First-principles data

Formula  Symmetry  Case  observed  Method  Remark  Calculated smallest direct gap [eV]
Hf3Se4Te2  C2/m  free-standing 2D crystal, 2 ML  -  rVV10  doubtful: the gap is so narrow that the bands may be crossed or inverted  0.231
ZrIn2I6  R-3  free-standing 2D crystal, 4 ML  -  r²SCAN  -  1.551
ordered Hf0.75Zr0.25S2  R-3m  -  -  r2SCAN+rVV10  -  1.324
CuBiO3  Pnma  -  -  HISS  doubtful  0.601
Pb2CaBr6  C2/m  free-standing 2D crystal, 2 ML  -  MS1  -  3.635
BiMgRb(100) surface  P4/nmm  film 12.4 angstroms in thickness  -  LDA  -  0.304
cadmium dichloride  R-3m  free-standing 2D crystal, 5 ML  bulk CdCl2 (R-3m): band gap = 6.4 eV (single crystal, near-normal-incidence reflectance)  rev-vdW-DF2  -  3.448
ordered Si0.5Ge0.5  Pmma  -  -  HSEsol+SOC  -  0.973